Calculated properties

Crystal	Symmetry	Method	Volume [Å³/atom]	expt.
LiBi	P4/mmm	r2SCAN meta-GGA	23.9	-
tetragonal AlInSb2	P-4m2	r2SCAN+rVV10	31.8	-
rhombohedral Bi2InCl	R3m	r2SCAN meta-GGA	34.9	-
Tl2SeO3	Cm	r2SCAN+rVV10	19.6	-
hexagonal Hf3O	P6_3/mmc	r2SCAN meta-GGA	17.2	-
rhombohedral IrRu3As12	R-3	r2SCAN meta-GGA	19.3	-
tetragonal PtNaH	P4/mmm	r2SCAN meta-GGA	12.8	-
NaTlO	Pnma	r2SCAN+rVV10	19.2	-
rhombohedral CuSr2SbI2	R3m	r2SCAN+rVV10	34.8	-
Rb3NaGe4	P-4m2	r2SCAN meta-GGA	37.3	-
LiCa2Pt2	Immm	r2SCAN meta-GGA	20.8	-
ScF3	P4/mbm	r2SCAN meta-GGA	16.2	ScF3 (Pm-3m): volume = 16.15 Å³/atom (300 K, diffraction)